Simulation summary

- Ba2NH (space group R3m): SOGGA average volume per atom 22.2 Å3/atom [observed: Ba2NH (R-3m): volume 23.97 Å³/atom (293 K, diffraction)]
- As4SiSnZn2 (space group I-42m, No. 121), +1.6% (001) biaxial strain, out-of-plane dimension fixed: PET-OMAD-S (machine-learned potential) (remark: without LO-TO splitting) highest-frequency Γ mode without LO–TO splitting 378 cm-1
- D019 Fe3Ga: r²SCAN near-Fermi-level density of states (DOS, window half-width ≈ 0.2 eV) 0.566 states/eV per atom, DOS spin polarization near E_F -30.51 %, maximum local spin moment 2.623 Bohr magnetons [observed: Fe3Ga (Fm-3m): ordered moment 2.5 μB (for Fe)]
- BeCu2GeSe4 (space group I-42m, No. 121): PET-OMAD-S (machine-learned potential) bulk modulus K 70 GPa
- potassium gallium sulfide KGaS2 (space group C2/c, No. 15): GGA-PBEsol average volume per atom 26.4 Å3/atom
- AsLaORu (space group P4/nmm, No. 129): PBEsol+DMFT highest long-lived on-site d-electron moment in the paramagnetic (PM) phase 0.100 Bohr magnetons, maximum instantaneous local moment of a d shell 1.478 Bohr magnetons, mass enhancement factor 1.139
- Y-Pd-Cu-Ga compound YPd2CuGa2 (space group P-3m1, No. 164): PET-OMat-S (machine-learned potential) bulk modulus K 99 GPa
- InB4NSb4 (space group R3m): PBEsol+D3(BJ) average volume per atom 17.2 Å3/atom
- rubidium sodium magnesium selenide RbNaMgSe2 (space group I-4m2, No. 119): r²SCAN average volume per atom 29.0 Å3/atom
- K4O6SSe (space group P3m1, No. 156), biaxially strained by -3% in the (0001) plane: HSE06+BSE binding energy of the first direct exciton 2.028 eV, excitation energy of the lowest-lying bright excitonic state 4.198 eV, real part of the complex refractive index at 589 nm with excitonic effects 1.738
- beryllium nitride Be3N2 (space group P6_3/mmc, No. 194), biaxially strained by +2.4% in the (0001) plane: HSE average volume per atom 7.0 Å3/atom [observed: unstrained Be3N2 (Ia-3): volume 6.75 Å³/atom (diffraction)]
- ordered NaBr0.5Cl0.5 (space group P4/mmm, No. 123): r²SCAN average volume per atom 24.1 Å3/atom